Calculated properties

| compound | symmetry | system | functional | remark | result | experimental value |
|---|---|---|---|---|---|---|
| Ti3Ir2NiZn3 | P-62m | on the lattice of Ti3Ir2NiAl3 | DFT-r2SCAN | - | phonon-limited in-plane resistivity ρab at 300 K 119.2 micro-ohm cm; phonon-limited resistivity along the c axis at 300 K 106.2 micro-ohm cm; total EPC strength λ 0.567; electron MFP at 300 K 2.540 nm | - |
| TaVN | P-3m1 | at the lattice parameters of TaNbN | DFT-PBEsol | - | phonon-limited in-plane resistivity ρab at 300 K 26.43 micro-ohm cm; phonon-limited resistivity along the c axis at 300 K 28.11 micro-ohm cm; total EPC strength λ 0.444; electron MFP at 300 K 4.754 nm | - |
| Hf2Ag | I4/mmm | - | DFT-r2SCAN | - | phonon-limited in-plane resistivity ρab at 300 K 17.98 micro-ohm cm; phonon-limited resistivity along the c axis at 300 K 18.73 micro-ohm cm; total EPC strength λ 0.200; electron MFP at 300 K 12.93 nm | - |
| Ta2VMo3 | P4/mmm | at the lattice parameters of Ta2NbMo3 | DFT-PBEsol | - | phonon-limited in-plane resistivity ρab at 300 K 6.123 micro-ohm cm; phonon-limited resistivity along the c axis at 300 K 7.411 micro-ohm cm; total EPC strength λ 0.329; electron MFP at 300 K 11.58 nm | - |
| Mo2Ru4AgAl | R-3m | at the lattice parameters of Mo2Ru4CuAl | DFT-PBEsol | - | phonon-limited in-plane resistivity ρab at 300 K 57.71 micro-ohm cm; phonon-limited resistivity along the c axis at 300 K 39.17 micro-ohm cm; total EPC strength λ 0.335; electron MFP at 300 K 7.217 nm | - |
| Ti2InN | R3m | - | DFT-r2SCAN | - | phonon-limited in-plane resistivity ρab at 300 K 27.01 micro-ohm cm; phonon-limited resistivity along the c axis at 300 K 73.88 micro-ohm cm; total EPC strength λ 0.420; electron MFP at 300 K 5.414 nm | - |
| CdZr | P4/nmm | - | DFT-r2SCAN | - | phonon-limited in-plane resistivity ρab at 300 K 27.02 micro-ohm cm; phonon-limited resistivity along the c axis at 300 K 41.14 micro-ohm cm; total EPC strength λ 0.678; electron MFP at 300 K 6.565 nm | - |
| TiSiSb | P4/nmm | - | DFT-r2SCAN | - | phonon-limited in-plane resistivity ρab at 300 K 18.67 micro-ohm cm; phonon-limited resistivity along the c axis at 300 K 56.49 micro-ohm cm; total EPC strength λ 0.339; electron MFP at 300 K 7.323 nm | - |
| TaNb2Ti2N5 | P3m1 | at the lattice parameters of TaNb2V2N5 | DFT-PBEsol | - | phonon-limited in-plane resistivity ρab at 300 K 20.75 micro-ohm cm; phonon-limited resistivity along the c axis at 300 K 115.2 micro-ohm cm; total EPC strength λ 0.300; electron MFP at 300 K 6.622 nm | - |
| TiTaAlC | P63mc | - | DFT-r2SCAN | - | phonon-limited in-plane resistivity ρab at 300 K 14.81 micro-ohm cm; phonon-limited resistivity along the c axis at 300 K 17.32 micro-ohm cm; total EPC strength λ 0.212; electron MFP at 300 K 12.35 nm | - |
| molybdenum mononitride (MoN) | P63/mmc | uniaxially strained by +1.5% along [0001], zero transverse strain | DFT-PBEsol | - | phonon-limited in-plane resistivity ρab at 300 K 12.54 micro-ohm cm; phonon-limited resistivity along the c axis at 300 K 47.71 micro-ohm cm; total EPC strength λ 0.682; electron MFP at 300 K 4.848 nm | - |
| ZrRuAu2 | P4/mmm | - | DFT-r2SCAN | - | phonon-limited in-plane resistivity ρab at 300 K 17.63 micro-ohm cm; phonon-limited resistivity along the c axis at 300 K 20.34 micro-ohm cm; total EPC strength λ 0.142; electron MFP at 300 K 39.32 nm | - |
| Y2AsTe | R3m | at the lattice parameters of Sc2AsTe | DFT-PBEsol | - | phonon-limited in-plane resistivity ρab at 300 K 19.60 micro-ohm cm; phonon-limited resistivity along the c axis at 300 K 98.22 micro-ohm cm; total EPC strength λ 0.230; electron MFP at 300 K 7.741 nm | - |
| BeAu2 | I4/mmm | - | DFT-r2SCAN | - | phonon-limited in-plane resistivity ρab at 300 K 8.422 micro-ohm cm; phonon-limited resistivity along the c axis at 300 K 8.399 micro-ohm cm; total EPC strength λ 0.525; electron MFP at 300 K 10.80 nm | - |
| WPtNi2 | I-4m2 | - | DFT-r2SCAN | - | phonon-limited in-plane resistivity ρab at 300 K 19.09 micro-ohm cm; phonon-limited resistivity along the c axis at 300 K 59.13 micro-ohm cm; total EPC strength λ 0.405; electron MFP at 300 K 5.635 nm | - |
| InGeAlTe3 | P3m1 | - | DFT-r2SCAN | - | phonon-limited in-plane resistivity ρab at 300 K 114.1 micro-ohm cm; phonon-limited resistivity along the c axis at 300 K 88.16 micro-ohm cm; total EPC strength λ 0.466; electron MFP at 300 K 7.124 nm | - |
| HfNb2Mo5 | I4/mmm | - | DFT-r2SCAN | - | phonon-limited in-plane resistivity ρab at 300 K 5.807 micro-ohm cm; phonon-limited resistivity along the c axis at 300 K 5.864 micro-ohm cm; total EPC strength λ 0.326; electron MFP at 300 K 12.67 nm | - |
| SrCuSi | P4/nmm | - | DFT-r2SCAN | - | phonon-limited in-plane resistivity ρab at 300 K 18.10 micro-ohm cm; phonon-limited resistivity along the c axis at 300 K 187.0 micro-ohm cm; total EPC strength λ 0.363; electron MFP at 300 K 7.180 nm | - |
| LaAgCuAl3 | P-6m2 | - | DFT-r2SCAN | - | phonon-limited in-plane resistivity ρab at 300 K 17.71 micro-ohm cm; phonon-limited resistivity along the c axis at 300 K 17.38 micro-ohm cm; total EPC strength λ 0.295; electron MFP at 300 K 11.16 nm | - |
| SrNiCuSi | R3m | - | DFT-r2SCAN | - | phonon-limited in-plane resistivity ρab at 300 K 8.185 micro-ohm cm; phonon-limited resistivity along the c axis at 300 K 164.7 micro-ohm cm; total EPC strength λ 0.272; electron MFP at 300 K 11.78 nm | - |
| WV2B6 | P6/mmm | - | DFT-r2SCAN | - | phonon-limited in-plane resistivity ρab at 300 K 23.01 micro-ohm cm; phonon-limited resistivity along the c axis at 300 K 16.10 micro-ohm cm; total EPC strength λ 0.825; electron MFP at 300 K 3.997 nm | - |
| BaCo2B2 | I4/mmm | - | DFT-r2SCAN | - | phonon-limited in-plane resistivity ρab at 300 K 20.21 micro-ohm cm; phonon-limited resistivity along the c axis at 300 K 37.86 micro-ohm cm; total EPC strength λ 0.229; electron MFP at 300 K 9.999 nm | - |
| Pd5ZnSe | P4/mmm | - | DFT-r2SCAN | - | phonon-limited in-plane resistivity ρab at 300 K 35.38 micro-ohm cm; phonon-limited resistivity along the c axis at 300 K 21.55 micro-ohm cm; total EPC strength λ 0.196; electron MFP at 300 K 11.85 nm | - |
| Ta2SiB | P63/mmc | on the lattice of Ta2GaB | DFT-PBEsol | - | phonon-limited in-plane resistivity ρab at 300 K 12.44 micro-ohm cm; phonon-limited resistivity along the c axis at 300 K 17.66 micro-ohm cm; total EPC strength λ 0.323; electron MFP at 300 K 10.53 nm | - |
| ScZrNi4Ga2 | P-6m2 | - | DFT-r2SCAN | - | phonon-limited in-plane resistivity ρab at 300 K 22.09 micro-ohm cm; phonon-limited resistivity along the c axis at 300 K 49.67 micro-ohm cm; total EPC strength λ 0.437; electron MFP at 300 K 4.622 nm | - |
| TaInS2 | P-6m2 | uniaxial strain ε = +1.2% along [0001] | DFT-PBEsol | - | phonon-limited in-plane resistivity ρab at 300 K 34.25 micro-ohm cm; phonon-limited resistivity along the c axis at 300 K 42.42 micro-ohm cm; total EPC strength λ 0.445; electron MFP at 300 K 7.276 nm | - |
| YNi2Cu4 | I4/mmm | at the lattice parameters of YNi2Zn4 | DFT-PBEsol | doubtful | phonon-limited in-plane resistivity ρab at 300 K 13.09 micro-ohm cm | - |
| Ta2Ti2GeSi | P4mm | - | DFT-r2SCAN | - | phonon-limited in-plane resistivity ρab at 300 K 14.84 micro-ohm cm; phonon-limited resistivity along the c axis at 300 K 46.06 micro-ohm cm; total EPC strength λ 0.287; electron MFP at 300 K 7.448 nm | - |
| TaTiGe | P-62m | - | DFT-PBEsol | doubtful | phonon-limited in-plane resistivity ρab at 300 K 111.1 micro-ohm cm; phonon-limited resistivity along the c axis at 300 K 153.7 micro-ohm cm; total EPC strength λ 0.406; electron MFP at 300 K 2.579 nm | - |
| AlB2-type titanium diboride | P6/mmm | - | DFT-PBEsol | doubtful: two programs disagree under PBEsol | phonon-limited in-plane resistivity ρab at 300 K 5.947 micro-ohm cm; phonon-limited resistivity along the c axis at 300 K 7.492 micro-ohm cm | resistivity 6.6 μΩ cm (single crystal, 298 K, four-point ac impedance), resistivity 6.5 μΩ cm (single crystal, along c, 293 K) |
| SrPtP | P-6m2 | - | DFT-r2SCAN | - | phonon-limited in-plane resistivity ρab at 300 K 19.41 micro-ohm cm; phonon-limited resistivity along the c axis at 300 K 283.1 micro-ohm cm; total EPC strength λ 0.602; electron MFP at 300 K 5.466 nm | - |
| Sc2AsS | P63/mmc | - | DFT-r2SCAN | - | phonon-limited in-plane resistivity ρab at 300 K 20.01 micro-ohm cm; phonon-limited resistivity along the c axis at 300 K 43.63 micro-ohm cm; total EPC strength λ 0.275; electron MFP at 300 K 7.213 nm | - |